Q: What does GLLB-SC give for Mg2 N2 Sr1 in #164?
A: The theoretical smallest direct gap is 3.906 eV.

Q: What does PBE0-1/3 give for ordered Hg0.75Zn0.25Te in #6 (-2.4% uniaxial strain along [100])?
A: The theoretical smallest direct gap is 1.629 eV.

Q: What does DD-PBE0 give for Ba2 Hf1 O1 S3 in #71?
A: The theoretical band gap is 2.9 eV.

Q: What does BEEF-vdW give for Nb1 V1 in #227 (on the lattice of TaNb) (remark: doubtful)?
A: The net magnetic moment is 0.3 μB/atom.

Q: What does PBEsol give for Ga1 Mn1 Si1 in #139?
A: The formation energy is -0.3 eV/atom.

Q: What does r2SCAN give for Ag1 Cu1 Zn4 in #123?
A: The density is 7.205 g/cm³, the mean distance to the nearest neighbour is 2.495 Å, the lattice constant a is 3.824 Å, the lattice constant c is 6.824 Å and the mean distance from the Zn site to its 9 nearest neighbours is 2.686 Å.

Q: What does WC give for wurtzite zinc selenide in #186 (+5.4% shear strain between [11-20] and [1-100])?
A: The energy relative to the unstrained cell is 4.541 meV/atom and the shear stress is 1.196 GPa.

Task: estimate the PBE0 result for magnesium cyanamide in #166 (+2% biaxial strain in the (11-20) plane, other dimensions held).
Answer: theoretical band gap 5.6 eV

Q: What does HSE06+D3(BJ) give for gallium(II) sulfide in #160?
A: The theoretical smallest direct gap is 2.777 eV.
Experimentally, GaS (P63/mmc) has a smallest direct gap of 3.05 eV.

Task: estimate the HSE06 result for S1 Se2 Zn3 in #119 (+2.4% biaxial strain in the (001) plane).
Answer: theoretical band gap 2.5 eV

Q: What does r2SCAN give for Rh2O3(II)-type indium oxide (+0.75% uniaxial strain along [010])?
A: The volume is 12 Å³/atom.
As measured, unstrained In2O3 (R-3c) has a volume of 12.61 Å³/atom (diffraction).

Task: estimate the PET-MAD-S 1.6 (machine-learned potential) result for Hg1 Li2 Se2 Si1 Te2 in #42 (+3.6% shear strain between [010] and [100]).
Answer: lowest optical phonon at the zone centre (negative if imaginary) 26.82 cm⁻¹

Task: estimate the r2SCAN result for BaMg2Cu2 in Fmmm.
Answer: theoretical band gap 0.0 eV

Task: estimate the DD-r2SCANH result for Na5 P1 S1 in #123.
Answer: theoretical smallest direct gap 2.118 eV

Task: estimate the PBEsol result for Ba2 Cd2 In1 in #71.
Answer: density of states within about 0.2 eV of the Fermi level 0.812 states/eV per atom, shear modulus (Hill average) 13.29 GPa, Young's modulus (Hill average) 34.52 GPa, Drude plasma energy (mean over directions) 3.358 eV, resistivity times mean free path, ρλ (mean over directions) 19.67 10⁻¹⁶ Ω m² and Poisson's ratio (Hill average) 0.299

Q: What does r2SCAN give for vacancy-ordered double perovskite cesium zirconium bromide (on the lattice of Rb2ZrBr6)?
A: The lowest optical phonon at the zone centre (negative if imaginary) is 36.58 cm⁻¹, the mean electronic relative permittivity is 3.415, the long-wavelength refractive index (mean over directions) is 1.848 and the birefringence (extraordinary less ordinary index) is 0.000.

Task: estimate the CHGNet 0.3.0 (machine-learned potential) result for cubic titanium disulfide.
Answer: lowest optical phonon at the zone centre (negative if imaginary) 89.99 cm⁻¹

Task: estimate the PET-OMat-S (machine-learned potential) result for InGaAsSb in P-4m2.
Answer: formation energy -0.2 eV/atom

Task: estimate the MACE-MPA-0 (machine-learned potential) result for Nb3CoAl3Si2 in P-62m (remark: without LO-TO splitting).
Answer: highest zone-center phonon frequency 389 cm-1

Task: estimate the PET-OMAD-S (machine-learned potential) result for Ga1 Pt2 Si1 Zn4 in #187.
Answer: shear modulus (Hill average) 42.24 GPa, Young's modulus (Hill average) 114.5 GPa, elastic constant C11 219.3 GPa, elastic constant C12 138.1 GPa, elastic constant C13 64.94 GPa and elastic constant C33 221.4 GPa

Task: estimate the rVV10 result for Nb2TiSnS8 in P-1 (+3% uniaxial strain along [001], other dimensions held).
Answer: density of states within about 0.4 eV of the Fermi level 0.416 states/eV per atom, energy relative to the unstrained cell 6.649 meV/atom and uniaxial stress, positive in tension 3.288 GPa

Q: What does HSE06+D3(BJ) give for As2 S3 Sb2 Se3 in #160?
A: The theoretical band gap is 0.7 eV.

Q: What does CHGNet 0.3.0 (machine-learned potential) give for zinc-blende GaN in F-43m (-1.6% biaxial strain in the (001) plane)?
A: The volume is 12 Å³/atom.
In the lab, unstrained GaN (P63mc) shows a volume of 11.52 Å³/atom (diffraction).

Task: estimate the PBEsol result for In5 Ru1 Y1 in #123.
Answer: phonon-limited resistivity at 300 K 17 μΩ cm